First-principles data

[r²SCAN] Ge5 Pt4 (Pmn2_1, #31): volume = 17.1 Å³ per atom
[r2SCAN+U] Fe8 Ga3 O16 (Cmc2_1, #36): volume = 10.7 Å³ per atom
[r²SCAN] B1 Cu2 Nb2 (C2/m, #12): volume = 12.9 Å³ per atom
[r2SCAN+rVV10] Mn3P2 (P42/mcm): volume = 17.8 Å³ per atom
[r2SCAN+rVV10] Ga1 Se2 Zn1 (P4/nmm, #129): volume = 22.2 Å³ per atom
[r²SCAN] Ge3 In1 N3 (R-3, #148): volume = 19.0 Å³ per atom
[r2SCAN+U] Co3 O4 (Fd-3m, #227): volume = 9.4 Å³ per atom [experiment: volume = 9.43 Å³/atom (301 K, diffraction)]
[r2SCAN+rVV10] Ag1 Bi1 Se1 Te1 (Pnma, #62): volume = 30.2 Å³ per atom
[r²SCAN] Cd1 Po1 (P6_3mc, #186): volume = 38.5 Å³ per atom [experiment: Cd1 Po1 (F-43m): volume = 37.01 Å³/atom (diffraction)]
[r²SCAN] Cr4 Si3 (R-3, #148): volume = 12.3 Å³ per atom
[r²SCAN] Fe1 Ga1 Ge2 (C2/m, #12): volume = 16.6 Å³ per atom
[r²SCAN] Mg4 Si1 (P4/nmm, #129): volume = 22.0 Å³ per atom
[r²SCAN] Ba1 C2 (R-3m, #166): volume = 19.1 Å³ per atom
[r²SCAN] Na1 Nb1 O3 (I4_1, #80): volume = 16.1 Å³ per atom [experiment: Na1 Nb1 O3 (Pbcm): volume = 11.92 Å³/atom (diffraction)]
[r²SCAN] Ca3Sc (Pbcm): volume = 38.4 Å³ per atom
[r²SCAN] Br3 Ge1 Rb5 Zn1 (P4/nmm, #129): volume = 45.0 Å³ per atom